Computed values

When ordered Ta0.5Nb0.5C in P-6, #174 (+2.4% isotropic strain within the (0001) plane) is calculated with GGA-PBEsol (remark: doubtful: the cell isn't fully relaxed), the density of electronic states g(E) within roughly 0.4 eV on either side of the Fermi level is 0.590 states/eV per atom, the E_strained − E_unstrained is 16.97 meV atom⁻¹ and the average in-plane stress (σxx + σyy)/2 (tensile > 0) is 8.630 GPa.
We ran PBEsol0 on ordered Sc0.75In0.25N in Pmmm, #47 and found that its computed Eg (direct) is 2.477 eV.
We ran LAK on ordered TiSi0.5Ge0.5 in C2/m, #12 and found that its ΔHf is -0.40 eV/atom.
When Ge2SSe3Sn2 in Pm, #6 (P = 4 GPa) is calculated with rev-vdW-DF2, the maximum distance from Se to its first-shell neighbors is 2.799 angstrom and the volume change is -9.158 %.
We ran PET-MAD-S 1.6+D3(BJ) (machine-learned potential) on Ga2In2Se3Te in P3m1, #156 (-1.6% isotropic strain within the (0001) plane) and found that its volume per atom is 27.7 Å³ per atom.
When MoSeTe in P-6m2, #187 (-2% isotropic strain within the (0001) plane) is calculated with rev-vdW-DF2, the ε⊥ (normal to the (0001) plane) is 1.017 %.
When Ge5Si7 in Cm (-0.5% biaxial strain in the (001) plane) is calculated with GGA-PBEsol, the computed electronic band gap is 0.42 eV.
We ran MACE-MPA-0 (machine-learned potential) on LuO7Si2Y in C2/c, #15 and found that its G_VRH is 63.69 GPa, its polycrystalline Young's modulus (Hill) is 166.5 GPa, its highest zone-center phonon frequency of the computed cell is 1053 cm^-1, its relative energy vs. C2 ordering is 3.552 meV atom⁻¹, its VRH Poisson's ratio is 0.307 and its polycrystalline longitudinal sound velocity is 6.770 km s⁻¹.
We ran PET-OMat-S (machine-learned potential) on Al3As3Ga2P2 in Cm, #8 (+2.4% isotropic strain within the (001) plane) and found that its volume per atom is 23.1 Å³ per atom.
When Cl4FeLi2 in Cmmm, #65 is calculated with GGA-PBEsol, the density ρ is 2.722 g/cc, the mean NN distance is 2.463 angstrom, the unit-cell parameter a is 7.226 angstrom, the cell length b is 10.18 angstrom, the c-axis lattice parameter is 3.507 angstrom and the mean bond length between the Fe site and its 6 nearest neighbours is 2.442 angstrom.
When CuIn in Pm-3m, #221 is calculated with SCAN, the density of electronic states g(E) within roughly 0.2 eV on either side of the Fermi level is 0.373 states/eV per atom.
When Al2InP3 in P3m1, #156 is calculated with GGA-PBEsol, the bulk modulus B0 is 79 GPa.
When orthorhombic GeN2Zn in Pna2_1, #33 (+3% isotropic strain within the (001) plane) is calculated with revPBE, the computed electronic band gap is 1.69 eV. Measurements on unstrained GeN2Zn (Pna21) find a band gap of 3.2 eV (powder, diffuse reflectance at room temperature).
We ran MEAM (force field) on FeMn2Ni in P4/mmm, #123 (-1.5% isotropic strain within the (100) plane) and found that its volume per atom is 12.0 Å³ per atom.
We ran r²SCAN on ordered PbGe2.5Si2.5 in P3m1, #156 (-1.6% isotropic strain within the (0001) plane) and found that its volume per atom is 23.7 Å³ per atom.
We ran HSE on CuP2 in P2_1/c, #14 (+1% isotropic strain within the (010) plane) and found that its computed Eg (direct) is 1.595 eV.